DFT results

When CsBr2F (space group P4/mmm, tetragonal) (biaxially strained by +3% in the (001) plane) is calculated with WC, the volume is 35.0 Å³/atom.

When unstrained AlN (P63mc) is measured, the volume is 10.43 Å³/atom (diffraction). When AlN (under uniaxial strain of -1.2% in the [1-100] direction) is calculated with MACE-MPA-0+D3(BJ) (machine-learned potential), the volume is 10.4 Å³/atom.